When ilmenite-type MnGeO3 (R-3, No. 148) is calculated with r2SCAN+U, the largest sphere-integrated spin magnetisation is 4.16 μ_B. Experimentally, MnGeO3 (R-3) has an ordered moment of 4.6 μB (for Mn, 4.2 K, time-of-flight neutron powder diffraction).